Calculations on AlInO3 (space group R32) (-0.8% equibiaxial strain in (11-20)) with MACE-MPA-0 (machine-learned potential) yield an atomic volume of 11 Å³ per atom.
Calculations on ZnMg2O3 (space group P-3m1) (-2.4% equibiaxial strain in (0001)) with rigid-ion Morse (force field) yield an atomic volume of 9 Å³ per atom.
With optB88-vdW, we obtain for chalcopyrite GaCuTe2 an atomic volume of 29 Å³ per atom.
Calculations on LuMo6S8 (space group R-3) (+1.2% biaxial strain in the (0001) plane) with DFT-LDA yield an atomic volume of 17 Å³ per atom.
Calculations on Fe4AsP (space group P4mm) (-1.2% equibiaxial strain in (001)) with DFT (PBEsol) yield an atomic volume of 11 Å³ per atom.
Experiment gives unstrained Ca2SiO4 (Pnma) a volume of 13.72 Å³/atom (diffraction). With DFT (PBEsol), we obtain for γ-Ca2SiO4 (space group Pnma) (+1.2% biaxial strain in the (010) plane) an atomic volume of 14 Å³ per atom.
In the lab, unstrained Al3Zr (I4/mmm) shows a volume of 17.26 Å³/atom (diffraction). Calculations on tetragonal Al3Zr (+1% equibiaxial strain in (001)) with EAM (force field) yield an atomic volume of 18 Å³ per atom.
Calculations on InZnSc6C2 (space group P4/mmm) with MACE-MPA-0 (machine-learned potential) yield an atomic volume of 18 Å³ per atom.